[PBE] lanthanum orthotellurate (La2TeO6) in No. 164: calculated band gap Eg = 2.73 eV; vs measured: La2TeO6 (P212121): optical gap = 4.3 eV (roughly, at an unstated temperature, from a diffuse-reflectance Tauc plot, on a powder)